{"formula": "3C-GaP", "case": "+1% biaxial strain in the (110) plane", "xc": "GLLB-SC", "theoretical minimum direct band gap [eV]": 2.786, "measured": "unstrained GaP (F-43m): smallest direct gap = 2.9 eV (0 K)"}
{"formula": "Ir4GeSi", "sg": "P-6m2, No. 187", "xc": "PET-OMat-S (machine-learned potential)", "cell volume per atom [Å³ per atom]": 14.4}
{"formula": "HfTiIr2Si4", "sg": "Pm, No. 6", "case": "at 4.5 GPa", "xc": "PBEsol", "electronic density of states near the Fermi level (within about 0.2 eV) [states/eV per atom]": 0.542}
{"formula": "ZrHf3O8", "sg": "P2/m", "xc": "LDA", "⟨dNN⟩ (Hf site, 6-fold coordination) [angstrom]": 2.065}
{"formula": "Na2IrO3", "sg": "C2/m, No. 12", "xc": "optB86b-vdW", "remark": "doubtful: it includes the strain energy of another functional's geometry", "E_f [eV per atom]": -1.37}
{"formula": "MnBi", "sg": "P63/mmc, No. 194", "case": "-1.5% biaxial strain in the (11-20) plane", "xc": "AM05", "net magnetic moment μ [μB/atom]": 1.68, "measured": "MnBi (P63/mmc): net moment = 2.05 μB/atom (at 5 K, by magnetometry, on a single crystal)"}
{"formula": "tetragonal PbTiO3", "sg": "P4mm", "case": "+1.5% biaxial strain in the (100) plane", "xc": "PBEsol+U", "remark": "without LO-TO splitting", "highest phonon wavenumber at q = 0 (without LO–TO splitting) [cm^-1]": 572, "measured": "unstrained PbTiO3 (tetragonal perovskite, P4mm): highest zone-centre phonon = 626.8 cm⁻¹ (ceramic, 300 K, unpolarised Raman)"}
{"formula": "ZrAl", "sg": "P4/mmm, No. 123", "case": "-0.8% uniaxial strain along [001]", "xc": "MACE-MPA-0 (machine-learned potential)", "cell volume per atom [Å³ per atom]": 19.2}
{"formula": "SnSSe", "sg": "P3m1", "xc": "PBE+D3(BJ)", "theoretical minimum direct band gap [eV]": 0.884}
{"formula": "CaCo2O4", "sg": "Pnma", "case": "+0.5% uniaxial strain along [100]", "xc": "r2SCAN", "maximum first-shell bond length around calcium [angstrom]": 2.439, "⟨ε⊥⟩ [%]": -0.111}
{"formula": "AgCuSn2", "sg": "Pmm2, No. 25", "xc": "LAK", "electronic density of states near the Fermi level (within about 0.2 eV) [states/eV per atom]": 0.333, "average Fermi velocity [10⁵ m/s]": 9.677}
{"formula": "Sn2CGe", "sg": "P-4m2, No. 115", "xc": "PBEsol+SOC", "remark": "doubtful: it includes the strain energy of another functional's geometry", "E_f [eV per atom]": 0.63}
{"formula": "Cs2AgSbI6", "sg": "P4/mmm, No. 123", "case": "-2.25% uniaxial strain along [110]", "xc": "PBE", "⟨ε⊥⟩ [%]": 0.865}
{"formula": "Cd3Hg3Zn2Se8", "sg": "Cmm2, No. 35", "case": "+2.4% biaxial strain in the (001) plane, other dimensions held", "xc": "PBEsol", "mean in-plane stress (negative in compression) [GPa]": 2.448}
{"formula": "GaS", "sg": "P63mc, No. 186", "xc": "PBE+D3(BJ)", "E_f [eV per atom]": -0.73, "measured": "GaS (P63/mmc): formation enthalpy = -194.1 kJ/mol (298 K)"}
{"formula": "ZrS2", "case": "2D sheet, -1.5% biaxial strain in its plane", "xc": "PBE", "EA [eV]": 5.89}
{"formula": "Nb2CSi", "sg": "R-3m", "xc": "PBEsol", "E_f [eV per atom]": -0.50}
{"formula": "ZrTiO4", "sg": "Cmmm, No. 65", "case": "-1% biaxial strain in the (001) plane", "xc": "PBEsol", "maximum first-shell bond length around titanium [angstrom]": 1.993, "strain along the (001) plane normal [%]": 0.703}
{"formula": "VTaO4", "sg": "Cmmm, No. 65", "case": "on the lattice of CrTaO4", "xc": "MACE-MPA-0 (machine-learned potential)", "B0 [GPa]": 209}
{"formula": "natrite (Na2CO3)", "case": "+1% biaxial strain in the (010) plane", "xc": "r2SCAN", "a [angstrom]": 8.885, "unit-cell edge length b [angstrom]": 5.250, "cell length c [angstrom]": 5.986, "mass per unit volume [g/cm^3]": 2.591, "mean nearest-neighbour distance [angstrom]": 1.670, "shortest Na nearest-neighbour distance [angstrom]": 2.277, "measured": "Na2CO3 (C2/m): a = 8.92, b = 5.245, c = 6.05 Å (single crystal, 295 K, single-crystal X-ray diffraction, on the paper's own axes); unstrained Na2CO3 (C2/m): density = 2.533 g/cm³ (given as specific gravity)"}
{"formula": "SnGeSi", "sg": "P3m1", "xc": "GFN1-xTB (tight binding)", "cell volume per atom [Å³ per atom]": 26.2}
{"formula": "MnP-type FeP", "case": "+1.12% shear strain between [010] and [001]", "xc": "PBE", "net magnetic moment μ [μB/atom]": 0.00}
{"formula": "Mn2Co2N", "sg": "P4/mmm, No. 123", "xc": "WC", "electronic density of states near the Fermi level (within about 0.2 eV) [states/eV per atom]": 1.351, "spin polarization near the Fermi level [%]": 13.50, "highest spin magnetic moment among all atomic sites [Bohr magnetons]": 1.712}
{"formula": "Ti2PdCoSi4", "sg": "Pm, No. 6", "xc": "MACE-MPA-0 (machine-learned potential)", "cell volume per atom [Å³ per atom]": 14.6}
{"formula": "K3NaTe2O6", "sg": "P-3, No. 147", "case": "-1.2% biaxial strain in the (0001) plane", "xc": "optB86b-vdW", "electron effective mass [m0]": 1.18}
{"formula": "cubic BaTiO3", "sg": "Pm-3m, No. 221", "case": "-1.6% biaxial strain in the (001) plane", "xc": "rigid-ion Morse (force field)", "remark": "without LO-TO splitting", "highest phonon wavenumber at q = 0 (without LO–TO splitting) [cm^-1]": 663, "measured": "unstrained BaTiO3 (P4mm): highest zone-centre phonon = 515 cm⁻¹ (single crystal, Raman)"}
{"formula": "PbSnO3", "sg": "P4mm, No. 99", "xc": "HSE06", "theoretical band gap [eV]": 2.66, "measured": "PbSnO3 (Fd-3m): band gap = 2.8 eV (powder, UV-vis diffuse reflectance)"}
{"formula": "zinc-blende InSb", "sg": "F-43m", "xc": "PBEsol", "cell volume per atom [Å³ per atom]": 34.7, "measured": "volume = 33.85 Å³/atom (diffraction)"}
{"formula": "thiospinel ZnCr2S4", "case": "-1.6% biaxial strain in the (001) plane", "xc": "CHGNet 0.3.0 (machine-learned potential)", "strain energy [meV/atom]": 3.508, "mean in-plane stress (negative in compression) [GPa]": -1.839}
{"formula": "hcp Cu", "sg": "P63/mmc, No. 194", "case": "-1.6% biaxial strain in the (0001) plane", "xc": "PBE", "cell volume per atom [Å³ per atom]": 11.8, "measured": "unstrained Cu (Fm-3m): volume = 11.83 Å³/atom (diffraction)"}
{"formula": "Co3Pd4Ni3", "sg": "Cm, No. 8", "case": "-1.6% uniaxial strain along [100]", "xc": "PBEsol", "maximum first-shell bond length around nickel [angstrom]": 2.780, "⟨ε⊥⟩ [%]": 0.698}
{"formula": "LiNbO3", "sg": "P21/c, No. 14", "case": "-3% uniaxial strain along [010]", "xc": "PET-MAD-S 1.6 (machine-learned potential)", "strain energy [meV/atom]": 3.063, "uniaxial stress (tension positive) [GPa]": -2.677}